First-principles data

Formula & Space group & System & Functional & Volume [Å³ per atom] & lab value \\
\hline
cubic perovskite CaMoO3 & Pm-3m & at 12 GPa & r²SCAN & 12 & CaMoO3 (Pnma) at ambient pressure: volume 11.84 Å³/atom (diffraction) \\